GGA-PBEsol gives ZrHfPbBaO6 [Pmmm] (under biaxial strain of -1.5% in the (001) plane) a calculated band gap of 3.46 eV.

PBE0@PBE gives AlB3N4 [P-4m2] (-1.5% biaxial strain in the (110) plane) a calculated band gap of 5.28 eV.

HSE06@PBE predicts that hafnium oxide [P3121] (+1.5% shear, axes [11-20] and [1-100]) has a calculated band gap of 6.02 eV. Measurements on unstrained HfO2 (phase not stated) find a band gap of 6.0 eV.

GGA-PBE gives cubic perovskite lead metastannate a calculated band gap of 1.04 eV. In the lab, PbSnO3 (Fd-3m) shows a band gap of 2.8 eV (powder, UV-vis diffuse reflectance).

PBE+D3(BJ) gives SnCdO2 [P4mm] (pressure: 1 GPa) a calculated band gap of 0.39 eV.

r²SCAN predicts that potassium iodide [Cmcm] has a calculated band gap of 4.21 eV. In the lab, KI (B1 (NaCl-type), Fm-3m) shows a band gap of 6.2 eV.

GGA-PBE predicts that GaInSc2N4 [P3m1] (ordering with P3m1 symmetry, 10% of pairs unlike) has a calculated band gap of 1.30 eV.

PBE+D3(BJ) predicts that 1T-platinum diselenide [P-3m1] (uniaxial strain ∥ [1-100]: -1%) has a calculated band gap of 0.00 eV. Experimentally, PtSe2 (1T, P-3m1) has a band gap of 0.62 eV (film, bilayer, scanning tunneling spectroscopy).

GGA-PBEsol predicts that Zn2CaP2 [P-3m1] (under biaxial strain of +1.5% in the (10-10) plane) has a calculated band gap of 0.55 eV.

GGA-PBEsol predicts that a two-dimensional crystal of ZrHfO3Te has a calculated band gap of 1.07 eV.

mBJ gives GeSiO4 [Cmmm] (+2% uniaxial strain along [100]) a calculated band gap of 4.67 eV.

PBEsol+D3 predicts that ordered In0.5Al0.5Sb [R3m] (+6.75% shear, axes [1-100] and [0001]) has a calculated band gap of 0.43 eV.

DFT-LDA gives CuMgPBr [P4/mmm] (lattice parameters set to MgCuAsBr values) a calculated band gap of 0.00 eV.

GFN1-xTB (tight binding) gives a two-dimensional crystal of TiZrS2Se2 (uniaxial ΔL/L0 = +2% along the in-plane direction orthogonal to a shortest lattice vector) a calculated band gap of 0.20 eV.

DFT-LDA gives LuCu5 [F-43m] (+1% biaxial strain in the (001) plane) a calculated band gap of 0.00 eV.

GGA-PBE gives hafnium silicate [F-43m] a calculated band gap of 4.71 eV. When HfSiO4 (amorphous) is measured, the band gap is 6.0 eV.